rhombohedral CdAlAsTe (No. 160), neutral tellurium-site vacancy (VTe) / r2SCAN+rVV10 / total magnetic moment difference (cell with one vacancy minus perfect cell) 0.00 μ_B
tetragonal Ba4OF6 (No. 137) / r2SCAN meta-GGA / shear modulus 21 GPa / tensile modulus 55 GPa
Sc6Ni16Si7 (Fm-3m) / r2SCAN meta-GGA / formation energy from the elements -0.77 eV atom⁻¹
Sr2Ti3O8 (C2/m), ion: Cu, by: interstitial, directions: 1 / a search for hops corrected in HSE06 (with a learned potential, which alone relaxed some or all structures) (remark: here with no correction for the supercell's size) / HSE06 diffusion barrier for interstitial copper along the most favourable path 0.893 eV
hexagonal Ba3ZrTi2O9(10-11) surface (No. 194), slab: large / RPBE / RPBE-calculated adsorption energy E_ads for CH3 0.30 eV
tetragonal GdTaSi (No. 129) / r2SCAN meta-GGA / V/N 21.0 Å³/atom
hexagonal Hf3Pd3Al2 (No. 193) / r2SCAN meta-GGA / V/N 17.3 Å³/atom
1T-chromium disulfide / r2SCAN+rVV10 / density ρ 3.73 g cm⁻³ / atomization energy per atom 4.06 eV atom⁻¹ / density of states at the Fermi energy 0.521 per eV per atom
cubic ordered Cd0.25Zn0.75Se (No. 215) / G₀W₀@r2SCAN / computed difference between the direct and fundamental G0W0 band gaps without excitonic effects 0.00 eV
SiBr2F2 (C2/c) / r2SCAN+rVV10 / V/N 23.9 Å³/atom
monoclinic Rb2Pb2Te3(1 1 1) surface (No. 15) / r2SCAN+rVV10 / specific surface energy 0.29 J/m2
monoclinic niobium diarsenide(2 0 -1) surface (No. 12) / the study of adsorption in HSE06+D4 (starting from r2SCAN's structures) / HSE06-D4 Ead of H -0.25 eV / HSE06-D4 Ead of S -0.86 eV / HSE06+D4 adsorption energy difference (H minus S) 0.61 eV
CaTa2Ru3 (P4/mmm) / r2SCAN meta-GGA / formation energy from the elements -0.34 eV atom⁻¹
orthorhombic LaFeO3 (Pnma) / r2SCAN+U / density ρ 6.60 g cm⁻³ / signed distance to the hull of all other phases (positive above) -80 meV per atom [experiment: density = 6.705 g/cm³ (orthorhombic perovskite, Pbnm, powder, XRD Rietveld refinement)]
rhombohedral Bi3Te2S2(0001) surface (No. 166) / r2SCAN+rVV10 / specific surface energy 0.15 J/m2
zircon-type LuPO4 (I41/amd) / an estimate of Ce³⁺'s light (PBEsol ΔSCF and a learned potential's force constants, scaled to measurement) / estimated photon energy of 5d → 4f emission from trivalent cerium 3.76 eV
monoclinic Mg(BF4)F(1 1 0) surface (No. 15) / r2SCAN meta-GGA / specific surface energy 0.28 J/m2
hexagonal CaPd3Au2 (No. 191) / RPBE (remark: −0.24 eV and −0.54 eV on other faces) / RPBE-calculated adsorption energy E_ads for OH -0.60 eV
rhombohedral ScTiN2 (No. 166) / r2SCAN meta-GGA / ħω_p (minimum over directions) 5.59 eV / largest principal plasma frequency 5.74 eV / Drude plasma frequency for E ∥ a 5.74 eV / b-axis plasma frequency 5.74 eV / c-axis plasma frequency 5.59 eV / rms electron velocity at the Fermi level 6.23 10⁵ m/s
InAl2As3 (Cc), (33-1) surface / r2SCAN meta-GGA / specific surface energy 0.76 J/m2
cubic praseodymium stannate (No. 227) / r2SCAN+rVV10 / formation energy from the elements -2.84 eV atom⁻¹
monoclinic rubidium rhodizonate (No. 12) / r2SCAN+rVV10 / bulk modulus K 31 GPa
tetragonal CuGa3As2Te2 (No. 115) / r2SCAN+rVV10 / V/N 24.7 Å³/atom
orthorhombic zirconium digermanide (No. 63) / HSE06 hybrid DFT / net magnetic moment μ 0.00 μB per atom